Simulation summary

MACE-MPA-0 (machine-learned potential) gives Al₂Zn₃S₅Se in No. 146 (-0.5% (0001) biaxial strain) an atomic volume of 21.8 Å^3/atom.

r²SCAN predicts that hexagonal-diamond Ge (+1.2% (11-20) biaxial strain) has an atomic volume of 23.3 Å^3/atom. As measured, unstrained Ge (Fd-3m) has a volume of 22.63 Å³/atom (diffraction).

HSE06+D3(BJ) predicts that α-HgS (-1.6% (11-20) biaxial strain) has an atomic volume of 22.5 Å^3/atom. When unstrained HgS (P3221) is measured, the volume is 23.55 Å³/atom (diffraction).

r2SCAN+rVV10 gives zircon-type LuVO4 in I41/amd (+0.8% biaxial strain in the (001) plane) an atomic volume of 12.8 Å^3/atom. In the lab, unstrained LuVO4 (I41/amd) shows a volume of 12.80 Å³/atom (298 K, diffraction).

TM gives Al₅InAsSb₅ in No. 156 an atomic volume of 28.8 Å^3/atom.

PBEsol gives Al₄NPBi₂ in No. 6 an atomic volume of 21.8 Å^3/atom.

r2SCAN+rVV10 gives Sn₂NiSrGe in No. 107 an atomic volume of 22.3 Å^3/atom.

PBEsol predicts that K2YO6I in Fm-3m (+3% biaxial strain in the (001) plane) has an atomic volume of 14.5 Å^3/atom.

PET-OMat-S (machine-learned potential) gives La₃SbAs₂ in No. 71 an atomic volume of 31.5 Å^3/atom.

r²SCAN gives CdNaCs₂F₆ in No. 225 (+1.2% (001) biaxial strain) an atomic volume of 18.0 Å^3/atom.

PBEsol gives Zn₅MgS₂Se₄ in No. 8 (-1% uniaxial deformation along [001]) an atomic volume of 21.8 Å^3/atom.

PBEsol predicts that AlTiW₂ in No. 131 has an atomic volume of 15.3 Å^3/atom.

HSE06 predicts that Ga₃Y₆Zn₂Si in No. 107 has an atomic volume of 22.5 Å^3/atom.

HSE06 predicts that Ag7Sn in Fm-3m (+1% biaxial strain in the (111) plane) has an atomic volume of 18.5 Å^3/atom.

r²SCAN predicts that WRb₃S₄ in No. 217 has an atomic volume of 32.1 Å^3/atom.

r²SCAN predicts that AlTlPAs in No. 9 has an atomic volume of 24.9 Å^3/atom.